Q: What does PBEsol give for InGaCdO$_4$ (R3m, no. 160)?
A: The volume per atom is 12.8 Å^3/atom.

Task: estimate the PBE result for La$_2$WO$_6$ (R$\bar{3}$, no. 148).
Answer: volume per atom 20.6 Å^3/atom
In experiments on La2WO6 (Pmn21), the volume is 15.04 Å³/atom (298 K, diffraction).

Q: What does PBEsol give for Ta3CN2 (Amm2)?
A: The volume per atom is 11.4 Å^3/atom.

Task: estimate the PBEsol result for La$_2$Ni$_2$In (P4/mbm, no. 127).
Answer: volume per atom 21.6 Å^3/atom

Task: estimate the rev-vdW-DF2 result for GeC (germanium carbide) (P6$_3$/mmc, no. 194).
Answer: volume per atom 16.2 Å^3/atom

Task: estimate the PBEsol result for Fe2PtNi (Pmmm).
Answer: volume per atom 12.2 Å^3/atom

Q: What does LDA give for CdFe$_2$Sb$_2$P$_6$O$_{24}$ (R$\bar{3}$, no. 148)?
A: The volume per atom is 12.2 Å^3/atom.

Q: What does PBE give for Ba$_2$SnPbO$_6$ (I4/m, no. 87)?
A: The volume per atom is 15.6 Å^3/atom.